DFT-PBEsol run on tetragonal AlAsO4 (I-4, No. 82), [001] axis strained uniaxially by -2% (remark: without LO-TO splitting) finished: highest Γ-point phonon frequency = 948 cm^-1
DFT-PBE run on K2PdC2 (P-3m1), +2.4% uniaxial strain along [0001] finished: calculated minimum direct band gap = 1.569 eV; vs observed: unstrained K2PdC2 (P-3m1): smallest direct gap 2.55 eV (powder, diffuse reflectance)
DFT-PBE run on CuGa (Pm-3m) finished: N(E) within ~0.2 eV of EF = 0.338 states/eV per atom, average Fermi velocity = 10.73 10⁵ m/s
RPBE run on Ti2Mo2CN (I-4m2), at 6 GPa finished: N(E) within ~0.2 eV of EF = 0.827 states/eV per atom
PBE+U run on monoclinic GdAg6In6 intermetallic (C2/m, No. 12) finished: largest single-site spin moment (m_max) = 6.990 μ_B
DFT-PBEsol run on rhombohedral B6O (R-3m, No. 166), [1-100] axis strained uniaxially by +0.8% finished: a = 5.400 angstrom, lattice constant c = 12.25 angstrom, crystal density = 2.616 g/cm^3, mean nearest-neighbour distance = 1.578 angstrom, shortest O–neighbor distance in the first coordination shell = 1.490 angstrom, longest O–neighbour distance in the first coordination sphere = 1.495 angstrom; vs observed: unstrained B6O (B4C type, R-3m): density 2.65 g/cm³ (powder, calculated from cell for B12O2, X-ray density); unstrained B6O (R-3m): a = 5.374, c = 12.331 Å (diffraction)
DFT-r2SCAN run on PbMnCl2I2, 2D sheet finished: E_vac − E_CBM = 3.36 eV
SevenNet-0 (machine-learned potential) run on GaAlN2 (P3m1), P3m1 order with 17% unlike pairs finished: formation enthalpy = -0.99 eV atom⁻¹
DFT-PBE run on cubic lithium chloride LiCl (F-43m, No. 216) finished: mean atomic volume = 21.0 Å^3/atom; vs observed: LiCl (Fm-3m): volume 17.00 Å³/atom (diffraction)
DFT-PBE run on Cu4O3 (I41/amd), -3% biaxial strain in the (001) plane finished: mean atomic volume = 12.1 Å^3/atom; vs observed: unstrained Cu4O3 (I41/amd): volume 12.09 Å³/atom (diffraction)
DFT (LDA) run on rhombohedral ordered NaTa0.5Nb0.5O3 (R-3, No. 148) (remark: doubtful) finished: CBM effective mass = 0.46 mₑ
HSE06@PBE run on TlSe-type TlInS2 finished: calculated minimum direct band gap = 1.420 eV; vs observed: TlInS2 (layered, C2/c): smallest direct gap 2.58 eV (10 K, absorption and reflection spectroscopy)
DFT-PBE run on Ag3AsO4 (P-43n) (remark: doubtful) finished: N(E) within ~0.4 eV of EF = 0.081 states/eV per atom
DFT-PBEsol run on NbMo (Pm-3m) finished: formation enthalpy = -0.13 eV atom⁻¹
PBE+D3(BJ) run on trigonal TiSeS (P-3m1, No. 164), [11-20] axis strained uniaxially by -0.8% finished: mean atomic volume = 19.0 Å^3/atom
DFT-PBE run on Li2AuSn (F-43m) (remark: without LO-TO splitting) finished: highest Γ-point phonon frequency = 333 cm^-1
DFT-PBEsol run on hexagonal zirconium magnesium aluminum carbide Zr4MgAlC2 (P-6m2, No. 187) finished: N(E) within ~0.2 eV of EF = 0.621 states/eV per atom
DFT-PBE run on cubic BaSrHfGeO6 (F-43m, No. 216) finished: calculated minimum direct band gap = 4.334 eV
DFT-PBE run on rhombohedral ordered In0.8Al0.2P (R3m, No. 160), biaxial ε∥ = -3%, (0001) plane finished: calculated energy band gap = 0.78 eV; vs observed: In0.8Al0.2P (P63mc): band gap 1.8 eV (nanostructure, 300 K, broad cathodoluminescence peak assigned to the shell)
optB88-vdW run on trigonal NbWSe2Te2 (P3m1, No. 156) finished: mean atomic volume = 25.1 Å^3/atom
DFT-PBE run on orthorhombic cobalt nickel boride Co3Ni5B4 (Amm2, No. 38), -3% biaxial strain in (001), no Poisson relaxation finished: N(E) within ~0.4 eV of EF = 0.848 states/eV per atom, near-EF spin polarization = -18.62 %, largest single-site spin moment (m_max) = 0.670 μ_B, E(ε) − E(0) = 32.44 meV/atom, half-trace of the in-plane stress tensor (compression negative) = -20.82 GPa
DFT-PBEsol run on SnSiO4 (P21/c), at 8 GPa finished: ε(0) = 13.7
PET-OMat-S (machine-learned potential) run on trigonal Rb3Cl2Br (P-3m1, No. 164) finished: G_VRH = 7.02 GPa, Young's modulus (Voigt–Reuss–Hill average) = 18.24 GPa, elastic tensor component C11 = 25.07 GPa, elastic tensor component C12 = 9.25 GPa, elastic tensor component C13 = 12.87 GPa, elastic tensor component C33 = 17.35 GPa
DFT-PBE run on orthorhombic ZrP2S6 (Fdd2, No. 43) finished: hole conductivity effective mass (directional harmonic mean) = 1.551 mₑ